DFT results

Task: estimate the WC result for the (110) surface of In2CuAu3 (space group No. 99) (10.0 Å film).
Answer: electron work function 4.60 eV

Q: What does DFT-PBEsol give for a (010) film of Pt3Sc2Si2 (about 9 Å thick, with Hf for the outermost Sc)?
A: The electron work function is 4.27 eV.

Q: What does DFT-r2SCAN give for the (100) surface of MoAs2 (space group No. 12) (15.8 Å film)?
A: The electron work function is 4.57 eV.

Q: What does DFT-PBE give for the (11-20) surface of TaMoCN (space group P3m1) (4.4 Å film)?
A: The electron work function is 4.05 eV.

Task: estimate the DFT-PBEsol result for the (110) surface of AlCo2Ta (space group No. 123) (5.9 Å film).
Answer: electron work function 4.53 eV

Task: estimate the DFT (LDA) result for the (110) surface of Nb5Ti2 (space group No. 12) (13.5 Å film).
Answer: electron work function 4.37 eV

Task: estimate the RPBE result for the (0001) surface of α-Ti (space group No. 194) (4.6 Å film).
Answer: electron work function 4.12 eV
Experiment gives it a work function of 4.45 eV (hcp, (0001) face).

Task: estimate the DFT-PBEsol result for the (010) surface of TiPdSi2 (space group P21/m) (3.5 Å film).
Answer: electron work function 4.61 eV

Task: estimate the DFT (LDA) result for the (11-20) surface of AlAg (space group No. 187) (7.4 Å film).
Answer: electron work function 4.44 eV

Task: estimate the DFT-PBE result for the (110) surface of Ir (6.8 Å film).
Answer: electron work function 4.73 eV
Experiment gives the (110) surface of Ir (Fm-3m) a work function of 5.42 eV (single crystal, (110) face, recommended value from a review of measurements).

Q: What does optB86b-vdW give for the (110) surface of Pt2Mo-type Ni2V (space group No. 71) (10.2 Å film)?
A: The electron work function is 5.06 eV.

Task: estimate the WC result for a (100) film of RhGe (about 9 Å thick).
Answer: electron work function 4.71 eV

Task: estimate the DFT-PBE result for the (110) surface of Heusler SnNi2Mn (space group No. 225) (6.3 Å film).
Answer: electron work function 4.27 eV

Task: estimate the optB88-vdW result for a sheet of MoCrAs2I2 (remark: doubtful: the cells may differ in a second way, such as a distortion that only some of them made, so their differences needn't come from the stated change).
Answer: electron work function 4.32 eV

Task: estimate the DFT-PBEsol result for the (010) surface of MoWGeSi3 (space group No. 38) (6.8 Å film).
Answer: electron work function 4.37 eV

Task: estimate the DFT-PBEsol result for the (010) surface of MgSb2 (space group No. 11) (6.0 Å film).
Answer: electron work function 4.06 eV

Q: What does r2SCAN+rVV10 give for the (001) surface of NbPS (space group No. 71) (11.9 Å film)?
A: The electron work function is 5.17 eV.

Q: What does DFT-PBE give for the (0001) surface of trigonal Te (space group No. 154) (21.8 Å film)?
A: The electron work function is 4.59 eV.
In experiments on Te (hexagonal, P3121), the work function is 4.95 eV.

Q: What does DFT-PBE give for the (110) surface of AlCu2Ti (space group No. 99) (4.1 Å film)?
A: The electron work function is 4.28 eV.

Q: What does DFT-PBEsol give for the (100) surface of AgCoV (space group No. 44) (4.5 Å film) (remark: doubtful)?
A: The electron work function is 4.11 eV.

Q: What does DFT-PBEsol give for the (001) surface of Ta2HfGe2Si4 (space group No. 21) (13.4 Å film)?
A: The electron work function is 4.31 eV.

Task: estimate the DFT-PBEsol result for the (110) surface of TiHfN (space group No. 31) (8.0 Å film).
Answer: electron work function 3.14 eV

Task: estimate the PBEsol+U result for the (11-20) surface of TiO (space group No. 187) (8.4 Å film).
Answer: electron work function 4.03 eV
Experimentally, TiO (phase not stated) has a work function of 4.7 eV (photoemission spectroscopy).

Task: estimate the DFT-r2SCAN result for the (110) surface of Ti2CN (space group No. 123) (6.4 Å film).
Answer: electron work function 3.43 eV

Q: What does DFT-PBE give for the (11-20) surface of VScNO (space group No. 160) (6.0 Å film) (remark: doubtful)?
A: The electron work function is 2.14 eV.

Task: estimate the DFT-PBEsol result for the (010) surface of C54 TiSi2 (10.2 Å film).
Answer: electron work function 4.65 eV
Experimentally, TiSi2 (Fddd) has a work function of 4 eV.

Task: estimate the DFT-PBE result for the (100) surface of Sc4InN5 (space group C2/m) (13.8 Å film).
Answer: electron work function 3.07 eV

Q: What does DFT (LDA) give for a sheet of CdI2-type FeBr2 (4 layers)?
A: The electron work function is 5.14 eV.

Task: estimate the r2SCAN+rVV10 result for a (001) film of Fe3Ni2 (about 13 Å thick ({100} on the underlying tetragonal axes), with Pd for the outermost Ni).
Answer: electron work function 4.54 eV

Task: estimate the DFT-PBEsol result for a (10-10) film of Ta2C (about 8 Å thick, with W for the outermost Ta).
Answer: electron work function 4.12 eV

Q: What does DFT-PBE give for the (0001) surface of alpha-Rh2O3 (4.7 Å film)?
A: The electron work function is 5.20 eV.

Task: estimate the DFT-r2SCAN result for the (010) surface of NiCoFe (space group No. 44) (8.8 Å film).
Answer: electron work function 4.48 eV